CV₂ [P3̄m1], +2.4% [112̄0] uniaxial strain, lateral dimensions fixed by MS-B86bl → density of states within about 0.2 eV of the Fermi level 0.440 states/eV per atom, mean Fermi velocity 2.237 10⁵ m/s, energy relative to the unstrained cell 8.624 meV/atom, uniaxial stress, positive in tension 9.815 GPa
Ag3PS4 [Pmn21] by HSEsol → calculated band gap 2.11 eV [experiment: optical gap = 2.43 eV (at room temperature, by diffuse reflectance)]
LiSrN [P42/mmc] by N12-SX → calculated band gap 1.09 eV
aluminum bromide (AlBr₂) [C2/m] by HSE06+D3 → calculated smallest direct gap 4.532 eV
AsBrCaSr [R3m] by PBEsol → calculated band gap 1.30 eV
W-Fe compound WFe₃ [Pm3̄m] by MACE-MPA-0 (machine-learned potential) → formation energy 0.06 eV per atom
W-Mo compound WMo₂ [Cmcm] by PBEsol → volume 15.4 Å³ per atom
W-Ni-Ir-Rh compound WNiIrRh [I4̄m2] by r²SCAN → density 16.48 g/cm³, mean distance to the nearest neighbour 2.657 Å, lattice constant a 3.841 Å, lattice constant c 7.342 Å, mean distance from the Ni site to its 12 nearest neighbours 2.677 Å
PbSSe₃Sn₂Zn [Cm] by PBEsol (remark: doubtful) → mean electronic relative permittivity 14.65, long-wavelength refractive index (mean over directions) 3.828
cesium rubidium gold oxide (CsRbAu₂O₄) [Amm2] by AM05 → lowest optical phonon at the zone centre (negative if imaginary) 44.43 cm⁻¹
CuAgAl2O4 [P-6m2], 1 + 1 superlattice by r²SCAN (remark: doubtful: two programs disagree under PBEsol) → calculated band gap 1.33 eV
BeS₃Se₂Zn₄ [R3m] by MACE-MPA-0 (machine-learned potential) → formation energy -0.77 eV per atom
BeHgMgTe3 [Imm2] by MACE-MPA-0 (machine-learned potential) (remark: without LO-TO splitting) → highest zone-center phonon frequency 456 cm⁻¹
yttrium bismuth copper oxide (YBiCu₂O₄) [P3̄m1], superlattice period 1 + 1 by HSE06 → formation energy -1.70 eV per atom
Ca₄S₃Se [P4/mmm], pressurized to 0.5 GPa by PBEsol → static dielectric constant 11.8
lanthanum platinum iodide (LaPtI) [P3̄m1], +2.25% (0001) biaxial strain, out-of-plane dimension fixed by HSE06+D3 → calculated band gap 1.28 eV
Li3SbTe4 [I-42m] by HSE06 → volume 32.2 Å³ per atom
yttrium chromium nitride (Y₂CrN) [R3̄m], +3% (0001) biaxial strain, out-of-plane dimension fixed by r²SCAN → density of states within about 0.2 eV of the Fermi level 0.487 states/eV per atom, mean Fermi velocity 3.255 10⁵ m/s, spin polarisation near the Fermi level 14.74 %, largest spin moment on one atom 4.242 μB, energy relative to the unstrained cell 21.16 meV/atom, mean in-plane stress, positive in tension 5.207 GPa
calcium sulfide (CaS₂) [C2/c] by MACE-MPA-0 (machine-learned potential) → volume 22.7 Å³ per atom
As₄SiSnZn₂ [I4̄2m] by HSE06 → calculated band gap 0.74 eV
PTeTi [Immm], in the TiPSe lattice by PBEsol (remark: without LO-TO splitting) → highest zone-center phonon frequency 446 cm⁻¹
Ta2TiMo9 [Immm] by HSE12s → calculated band gap 0.00 eV
Hf₂N₂Se [P3̄m1] by HSE12 → calculated band gap 1.69 eV
scandium titanium aluminum oxide (Sc₂TiAlO) [P4/mmm] by HSE06 → formation energy -1.37 eV per atom